DFT results

When tantalum niobium nitride (TaNb2N3) (#71) is calculated with optB88-vdW, the near-Fermi-level density of states (DOS, window half-width ≈ 0.2 eV) is 0.468 states/eV per atom.
When a sheet of TiSTe (+1.5% in-plane uniaxial strain perpendicular to the shortest lattice vector, other dimensions fixed) is calculated with rSCAN, the near-Fermi-level density of states (DOS, window half-width ≈ 0.2 eV) is 0.248 states/eV per atom.
We ran GGA-PBE on zirconium molybdenum nitride (ZrMoN2) (#164) (remark: doubtful) and found that its near-Fermi-level density of states (DOS, window half-width ≈ 0.2 eV) is 0.335 states/eV per atom.
We ran r2SCAN+rVV10 on VTiSi2 (Cmmm) and found that its near-Fermi-level density of states (DOS, window half-width ≈ 0.2 eV) is 0.590 states/eV per atom.
When the Ni-Cu compound NiCu (#65) is calculated with LDA (remark: doubtful: the average over energy may be far from the value at the Fermi level itself, and can even change the other way), the near-Fermi-level density of states (DOS, window half-width ≈ 0.2 eV) is 0.879 states/eV per atom.
We ran GGA-PBEsol on a sheet of rhodium oxide (RhO2) (cell parameters taken from PtO2) and found that its near-Fermi-level density of states (DOS, window half-width ≈ 0.2 eV) is 0.985 states/eV per atom.
We ran LDA on TaNbC (P3m1) (+0.75% biaxial strain in the (0001) plane) and found that its near-Fermi-level density of states (DOS, window half-width ≈ 0.2 eV) is 0.340 states/eV per atom, its E_strain is 2.952 meV/atom and its mean in-plane stress σ_∥ (positive = tensile) is 4.184 GPa.
When Cs2TlNiF6 (Fm-3m) (at 10 GPa) is calculated with LDA, the near-Fermi-level density of states (DOS, window half-width ≈ 0.2 eV) is 0.157 states/eV per atom, the near-E_F spin polarization is 99.42 % and the largest atomic spin magnetic moment is 0.967 Bohr magnetons.
When DyNiSb (F-43m) is calculated with PBE+U, the near-Fermi-level density of states (DOS, window half-width ≈ 0.2 eV) is 2.511 states/eV per atom, the avg. Fermi velocity v_F is 0.368 10⁵ m/s, the near-E_F spin polarization is -95.03 % and the largest atomic spin magnetic moment is 4.875 Bohr magnetons.
When TiNb2CN2 (P3m1) is calculated with AM05, the near-Fermi-level density of states (DOS, window half-width ≈ 0.2 eV) is 0.457 states/eV per atom.
We ran GGA-PBEsol on the Mn-In-Al compound MnInAl (#69) (-2.4% (010) biaxial strain) and found that its near-Fermi-level density of states (DOS, window half-width ≈ 0.2 eV) is 0.571 states/eV per atom, its near-E_F spin polarization is -8.05 %, its largest atomic spin magnetic moment is 1.525 Bohr magnetons, its E_strain is 10.41 meV/atom and its mean in-plane stress σ_∥ (positive = tensile) is -4.082 GPa.
We ran GGA-PBEsol on a sheet of TaSnS3Se and found that its near-Fermi-level density of states (DOS, window half-width ≈ 0.2 eV) is 0.398 states/eV per atom.
When Zr5Te2Se2 (#12) (+1% (100) biaxial strain) is calculated with GGA-PBE, the near-Fermi-level density of states (DOS, window half-width ≈ 0.2 eV) is 0.623 states/eV per atom, the E_strain is 1.561 meV/atom and the mean in-plane stress σ_∥ (positive = tensile) is 1.009 GPa.
We ran GGA-PBEsol on FeMoAs2 (Pmn21) and found that its near-Fermi-level density of states (DOS, window half-width ≈ 0.2 eV) is 0.620 states/eV per atom, its near-E_F spin polarization is -58.48 % and its largest atomic spin magnetic moment is 1.924 Bohr magnetons.
When the Fe-Co-Ni compound FeCo2Ni (#123) (-0.5% (100) biaxial strain) is calculated with GGA-PBE, the near-Fermi-level density of states (DOS, window half-width ≈ 0.2 eV) is 0.890 states/eV per atom, the avg. Fermi velocity v_F is 3.091 10⁵ m/s, the near-E_F spin polarization is -57.72 % and the largest atomic spin magnetic moment is 2.629 Bohr magnetons.
When the Ti-W-Ru compound TiWRu2 (#123) is calculated with PBE+SOC, the near-Fermi-level density of states (DOS, window half-width ≈ 0.2 eV) is 0.728 states/eV per atom and the avg. Fermi velocity v_F is 4.422 10⁵ m/s.
When the Nd-Fe-Ni compound NdFeNi4 (#187) (at p = 4 GPa) is calculated with GGA-PBEsol (remark: doubtful), the near-Fermi-level density of states (DOS, window half-width ≈ 0.2 eV) is 3.114 states/eV per atom and the near-E_F spin polarization is 50.65 %.
When the Ce-Zr-Ni compound CeZrNi4 (#216) (uniaxially strained by +1% along [111]) is calculated with GGA-PBEsol, the near-Fermi-level density of states (DOS, window half-width ≈ 0.2 eV) is 1.494 states/eV per atom, the E_strain is 0.768 meV/atom and the longitudinal stress in uniaxial tension (+) or compression (−) is 1.842 GPa.
When δ-NbN is calculated with GGA-PBEsol, the near-Fermi-level density of states (DOS, window half-width ≈ 0.2 eV) is 0.433 states/eV per atom and the avg. Fermi velocity v_F is 9.005 10⁵ m/s.
Experimentally, ZrN (Fm-3m) has a shear modulus of 159 GPa (NaCl type), a Young's modulus of 500 GPa (cubic), a C11 of 471 GPa (295 K, neutron scattering) and a C12 of 88 GPa (295 K, neutron scattering). When rock-salt ZrN (Fm-3m) is calculated with GGA-PBEsol, the near-Fermi-level density of states (DOS, window half-width ≈ 0.2 eV) is 0.321 states/eV per atom, the avg. Fermi velocity v_F is 10.48 10⁵ m/s, the Voigt–Reuss–Hill shear modulus is 161.0 GPa, the polycrystalline Young's modulus (Hill) is 403.3 GPa, the stiffness matrix element C11 is 591.8 GPa and the stiffness matrix element C12 is 111.8 GPa.
We ran GGA-PBE on φ-In2Ag (+0.8% (001) biaxial strain) (remark: doubtful: the k-mesh, or the interpolation on it, may be too coarse) and found that its near-Fermi-level density of states (DOS, window half-width ≈ 0.2 eV) is 0.428 states/eV per atom, its E_strain is 0.911 meV/atom and its mean in-plane stress σ_∥ (positive = tensile) is 0.530 GPa.
When the La-Pd-In compound LaPdIn (#189) is calculated with PW91, the near-Fermi-level density of states (DOS, window half-width ≈ 0.2 eV) is 0.774 states/eV per atom.
When strontium nickel molybdenum sulfide (Sr2NiMoS6) (#225) is calculated with GGA-PBEsol, the near-Fermi-level density of states (DOS, window half-width ≈ 0.2 eV) is 0.762 states/eV per atom.
When tantalum molybdenum nitride (TaMoN2) (#164) is calculated with GGA-PBE, the near-Fermi-level density of states (DOS, window half-width ≈ 0.2 eV) is 0.389 states/eV per atom and the avg. Fermi velocity v_F is 6.179 10⁵ m/s.